Measurements on In0.5Ga0.5N (alloy, wurtzite, P63mc) find a band gap of 1.75 eV (film, 295 K, optical absorption). At the PBE0@PBE level, InGaN2 (P3m1) (P3m1 order with 38% unlike pairs) shows a theoretical bandgap energy of 1.91 eV.
At the PET-OMat-S (machine-learned potential) level, Zr₂NbO₆ (I4/mmm) (under biaxial strain of +3.6% in the (110) plane, other dimensions fixed) shows a strain energy of 49.13 meV atom⁻¹ and a half-trace of the in-plane stress tensor (compression negative) of 18.91 GPa.
According to GGA-PBEsol, AlCo₂Cr (Fm3̄m) (under biaxial strain of +0.8% in the (001) plane) has a volume of 11.3 Å3/atom.
At the GGA-PBE level, Heusler InCo₂Fe (Fm3̄m) shows a net magnetic moment μ of 1.30 μB/atom.
According to PBE0@PBE, KO3Br (R3m) (+2.4% uniaxial strain along [1-100], other dimensions held) has a theoretical smallest direct gap of 6.348 eV.
At the PET-OMat-S (machine-learned potential) level, Nb₂CaBaO₆ (P4/mmm) (under biaxial strain of -3% in the (001) plane, other dimensions fixed) shows a strain energy of 35.28 meV atom⁻¹ and a half-trace of the in-plane stress tensor (compression negative) of -14.78 GPa.
At the PET-OMat-S+D3(BJ) (machine-learned potential) level, CdCl₂ (R3̄m) (under biaxial strain of +4.5% in the (0001) plane) shows a strain energy of 18.59 meV atom⁻¹ and a half-trace of the in-plane stress tensor (compression negative) of 2.535 GPa.
According to PBE+U, TiZrPb₂O₆ (Amm2) (under biaxial strain of -2.25% in the (001) plane, other dimensions fixed) has an effective mass of electrons of 0.32 m_0.
At the GGA-PBE level, Ga₅InP₆ (Cm) (under biaxial strain of +3% in the (001) plane, other dimensions fixed) shows a lowest optical phonon frequency at Γ (imaginary shown as negative) of 62.52 cm-1.
At the DFT-LDA level, InGaAl2O6 (Cm) (+0.75% biaxial strain in the (010) plane) shows a volume of 10.6 Å3/atom.
According to SevenNet-l3i5 (machine-learned potential), Ni₂PdPtGe₄ (Pm) (under biaxial strain of +2% in the (001) plane, other dimensions fixed) has a strain energy of 10.66 meV atom⁻¹ and a half-trace of the in-plane stress tensor (compression negative) of 5.341 GPa.
According to r2SCAN+rVV10, ordered Au₂In₀.₅Ga₀.₅ (C2) has a DOS within ~0.2 eV of EF of 0.272 states/eV per atom.
According to PET-OMAD-S (machine-learned potential), Zn₃YPAs₂ (P6̄m2) (under biaxial strain of +1.5% in the (112̄0) plane) has a volume of 25.7 Å3/atom.
According to GGA-PBE, GeSc₂S₄ (I4̄m2) has a formation energy per atom of -1.34 eV/atom.
According to GGA-PBEsol, ZrSi3C4 (R3m) (remark: without LO-TO splitting) has a highest phonon wavenumber at q = 0 (without LO–TO splitting) of 865 cm-1.
At the HSE06@PBE level, a sheet of Sn3S4Se2 (+0.5% biaxial strain in its plane) (remark: doubtful) shows an ionization potential of 6.65 eV.
According to r²SCAN, ordered Hf₀.₅Zr₀.₅O₂ (Pc) (P = 12 GPa) has an a of 4.975 Å, a unit cell dimension b of 5.189 Å, a cell length c of 5.060 Å, a mass per unit volume of 8.558 g/cm³, an average distance from each atom to its closest neighbor of 2.040 Å and a minimum first-shell coordination distance d_min of O of 2.005 Å.
At the CHGNet 0.3.0 (machine-learned potential) level, GeSiO4 (Pc) (+1.5% biaxial strain in the (001) plane) shows a volume of 15.9 Å3/atom.
At the r²SCAN level, PdTiSi₂ (Pmc2₁) (uniaxial strain ε = -1.2% along [001]) shows a volume of 14.7 Å3/atom.
According to MACE-MPA-0 (machine-learned potential), GeTiCSn (P3m1) (remark: doubtful: it relaxed to a cell whose proportions differ from the given one's by over 8%) has a modulus of rigidity (Hill average) of 13.65 GPa, a Hill-averaged Young's modulus of 38.61 GPa, a C11 of 90.16 GPa, a C12 of 71.38 GPa, a C13 of 57.61 GPa and a C33 of 129.0 GPa.
At the GGA-PBE level, CoCd2Ga2 (I41/amd) shows an a of 4.309 Å and a cell length c of 20.12 Å.
When NbBiO4 (P-1) is measured, the optical gap is 3.36 eV (at an unstated temperature, by diffuse reflectance, on a polycrystal). At the GGA-PBE level, NbBiO₄ (I4̄m2) shows a theoretical smallest direct gap of 1.982 eV.
According to HSEsol, ordered Si₀.₅Ge₀.₅ (R3m) has a theoretical smallest direct gap of 1.114 eV.
At the PET-OMat-S (machine-learned potential) level, Ni8Ge3Si5 (Pm) (-2.25% biaxial strain in the (001) plane) shows a volume of 12.5 Å3/atom.
According to GGA-PBE, Ti₂SrBaSe₆ (P4/mmm) (P = 2 GPa) has a relative volume variation of -3.035 %.
According to GGA-PBEsol, ordered Zr₀.₅Ti₀.₅Se₂ (P4̄m2) (P = 1 GPa) (remark: doubtful) has a DOS within ~0.2 eV of EF of 0.134 states/eV per atom.
Experimentally, unstrained Sc (P63/mmc) has a band gap of 0 eV (a metal, no gap). According to GGA-PBEsol, hcp Sc (under biaxial strain of +2.25% in the (101̄0) plane) has a theoretical bandgap energy of 0.00 eV.
At the GGA-PBEsol level, ZrMoS₄ (Cmmm) (P = 3 GPa) shows a volume of 19.7 Å3/atom.
At the r²SCAN level, an isolated sheet of FeBr₂ (both in-plane lattice constants changed by +1%) shows a net magnetic moment μ of 1.33 μB/atom.
At the GGA-PBEsol level, Al₃CuNiCo (Pm) (under biaxial strain of -2.25% in the (010) plane, other dimensions fixed) shows a net magnetic moment μ of 0.06 μB/atom.
According to PET-MAD-S 1.6 (machine-learned potential), monoclinic WO₃ (P2₁/c) (shear strain of +1.8% between the [100] and [010] directions) has a strain energy of 0.494 meV atom⁻¹ and a shear stress of 0.678 GPa.
According to PBE+D3(BJ), ZrMgO₃ (P4mm) has an effective mass of electrons of 0.47 m_0.